Calculated properties

(10-10)-oriented TlCsI2 surface (P-3m1), film thickness 4.5 Å
functional: DFT (PBEsol)
VBM depth below vacuum: 5.4 eV

PbBrI (R3m), sheet, number of layers: 1
functional: HSE06@PBE
remark: doubtful
VBM depth below vacuum: 7.1 eV

(0001)-oriented phenacite-type Ge3N4 surface, film thickness 6.2 Å
functional: DFT-LDA
VBM depth below vacuum: 6.5 eV

SnSSe (P63mc), sheet, 4 ML
functional: r²SCAN+D3(BJ)
remark: doubtful
VBM depth below vacuum: 6.7 eV

(100)-oriented TiSiO4 surface (Cmmm), film thickness 6.2 Å
functional: PBEsol+U
VBM depth below vacuum: 7.9 eV

Si2AsP, sheet
functional: PBE+D3(BJ)
remark: doubtful
VBM depth below vacuum: 5.6 eV

AlN (F-43m), (110) surface, 6.2 Å film
functional: r2SCAN meta-GGA
VBM depth below vacuum: 6.0 eV
expt.: AlN (P63mc): ionisation energy = 9.5 eV (air-exposed epitaxial film, unchanged after sputter and anneal, synchrotron ARUPS)

(11-20)-oriented AlYO3 surface (R-3c), film thickness 10.5 Å
functional: DFT-LDA
VBM depth below vacuum: 6.9 eV

(100)-oriented AgNaO2 surface (C2/m), film thickness 11.2 Å
functional: PBEsol+D3(BJ)
VBM depth below vacuum: 5.5 eV

InGaSSe (R3m), sheet, 2 layers
functional: r²SCAN+rVV10
remark: doubtful
VBM depth below vacuum: 5.9 eV

LiBiCl4 (C2/m), sheet, 1 layer
functional: DFT-LDA
VBM depth below vacuum: 7.5 eV

(11-20)-oriented ScInCu2O4 surface (P-3m1), film thickness 4.9 Å
functional: DFT (PBEsol)
VBM depth below vacuum: 4.4 eV

SiH (P-3m1), sheet, 3 layers
functional: DFT-LDA
VBM depth below vacuum: 5.2 eV

AlSb (F-43m), (110) surface, 13.2 Å film
functional: PW91
VBM depth below vacuum: 4.7 eV
expt.: ionisation energy = 5.22 eV ((110) face)

Hg2ZnTe3 (Imm2), (010) surface, 6.9 Å film
functional: r2SCAN meta-GGA
VBM depth below vacuum: 5.2 eV

(100)-oriented alpha-MgH2 surface, film thickness 11.3 Å
functional: HSE06@PBE
VBM depth below vacuum: 6.8 eV

AlAs, (110) film, slab thickness of about 14 Å
functional: HSE06@PBE
VBM depth below vacuum: 5.8 eV

(11-20)-oriented AlAuTe2 surface (P3m1), film thickness 8.8 Å
functional: DFT (PBEsol)
VBM depth below vacuum: 5.2 eV

(11-20)-oriented CuPt-ordered In2PAs surface (R3m), film thickness 8.5 Å
functional: DFT (PBE)
VBM depth below vacuum: 5.1 eV

(001)-oriented Al2Si2O7 surface (C2/c), film thickness 13.2 Å
functional: r2SCAN meta-GGA
VBM depth below vacuum: 6.9 eV

BaCdAsF (P4/nmm), (100) surface, 8.8 Å film
functional: rSCAN
VBM depth below vacuum: 3.7 eV

(110)-oriented zinc-blende GaAs surface (F-43m), film thickness 12.1 Å
functional: rev-vdW-DF2
VBM depth below vacuum: 5.0 eV
expt.: ionisation energy = 5.47 eV ((110) face)

(11-20)-oriented MgSiN2 surface (R-3m), film thickness 8.5 Å
functional: DFT (PBEsol)
VBM depth below vacuum: 4.7 eV

(100)-oriented TiZrO4 surface (I-4m2), film thickness 3.9 Å
functional: HSE06 hybrid DFT
VBM depth below vacuum: 8.3 eV